First-principles data

hexagonal Co6Ge6Mg (P6/mmm) by SCAN => DOS within ~0.4 eV of EF 0.442 states/eV per atom
orthorhombic Cr2Mo5 (Fmmm) by r2SCAN meta-GGA => DOS within ~0.2 eV of EF 0.661 states/eV per atom
cubic ordered Zn0.25Cd0.75O (P-43m), +2.25% [001] uniaxial strain, lateral dimensions fixed by PBEsol+D3 => E_strained − E_unstrained 3.098 meV per atom, uniaxial stress (tension positive) 2.902 GPa
orthorhombic GaLiSe2 (Ama2) by PET-OMat-S+D3(BJ) (machine-learned potential) => atomic volume 23 Å^3/atom; vs observed: GaLiSe2 (Pna21): volume = 22.98 Å³/atom (diffraction)